Mg<sub>2</sub>LaAs<sub>2</sub>, film, in (10-11) orientation,, thickness: approx. 10 Å, indexing: ordered cell, substitution: Sb for outermost As by PBEsol → mean NN distance 2.765 Å, thickness d from the bottommost to the topmost atom 9.989 Å, shortest interatomic distance between a substituted site and the remainder of the film 2.750 Å
RbMgCrF6 (space group P312), Ni substituting for Cr, 1 in 6 by r2SCAN (remark: doubtful: the run may have ended in a false, metastable or unconverged electronic or spin state) → ΔE<sub>sub</sub> 4.71 eV
Fr2MoOCl5 (space group I4mm), (100) surface, 10.9 Å film by HSEsol → net magnetization 0.11 μB per atom
RuInSn (space group P4/mbm) by r2SCAN (remark: doubtful: it includes the strain energy of another functional's geometry) → enthalpy of formation -0.12 eV/atom
Ge<sub>5</sub>Si (space group P2<sub>1</sub>/m) by r2SCAN-L (remark: doubtful: it includes the strain energy of another functional's geometry) → enthalpy of formation 0.01 eV/atom
In<sub>2</sub>S<sub>3</sub> (space group R-3c), Bi replacing In, on 1 of 16 sublattice sites by TASK → calculated largest eigenvalue gap in the neighborhood of the Fermi level 1.523 eV, calculated occupied-unoccupied gap 1.523 eV; vs observed: undoped In2S3 (I41/amd): band gap 2.12 eV (powder, optical characterisation)
PbFCl-type CeOCl(100), 4.0 Å slab by PBEsol+U → E<sub>vac</sub> − E<sub>CBM</sub> 2.16 eV
SrPbSe<sub>2</sub> (space group P4/mmm) by r2SCAN → hole eff. mass (directional harmonic avg.) 0.163 mₑ